{"compound": "zinc telluride (ZnTe)", "method": "PBEsol+D3(BJ)-ATM", "bulk modulus [GPa]": 55, "measured": "bulk modulus = 51 GPa"}
{"compound": "alpha-bismuth selenide", "method": "PBE+D3(BJ)", "bulk modulus [GPa]": 40, "measured": "bulk modulus = 53 GPa (rhombohedral tetradymite, 300 K, high-pressure powder XRD)"}
{"compound": "TaNbN₂", "space_group": "P321, no. 150", "method": "PET-OMAD-S (machine-learned potential)", "bulk modulus [GPa]": 283}
{"compound": "CuMg2GaS4", "space_group": "I-42m", "method": "SevenNet-0 (machine-learned potential)", "bulk modulus [GPa]": 62}
{"compound": "Ag2PdSn", "space_group": "P21/m", "method": "SevenNet-l3i5 (machine-learned potential)", "bulk modulus [GPa]": 89}
{"compound": "EuIn₂Bi₂", "space_group": "P3̄m1, no. 164", "method": "PBEsol", "bulk modulus [GPa]": 38}
{"compound": "Gd₄LuSc₃O₁₂", "space_group": "P1̄, no. 2", "method": "SevenNet-l3i5 (machine-learned potential)", "bulk modulus [GPa]": 155}
{"compound": "Si₆SnC₅", "space_group": "P31m, no. 157", "method": "SevenNet-l3i5 (machine-learned potential)", "bulk modulus [GPa]": 114}
{"compound": "Al₂B₃As₄P", "space_group": "Cm, no. 8", "method": "PET-MAD-S 1.6+D3(BJ) (machine-learned potential)", "bulk modulus [GPa]": 102}
{"compound": "Y4Sb2S3", "space_group": "P-6m2", "method": "optB88-vdW", "remark": "doubtful: differences from other cells or methods may come from unequal k-meshes, smearings or other settings", "bulk modulus [GPa]": 64}
{"compound": "Li3Ga2AlS5O", "space_group": "Cm", "method": "SevenNet-0 (machine-learned potential)", "bulk modulus [GPa]": 55}
{"compound": "TaWSSe3", "space_group": "P3m1", "method": "PBE+D3(BJ)", "bulk modulus [GPa]": 57}